Calculated properties

When MnS2 in R-3m is calculated with rev-vdW-DF2, the mean atomic volume is 17.3 Å³/atom. In the lab, MnS2 (Pa-3) shows a volume of 18.76 Å³/atom (diffraction).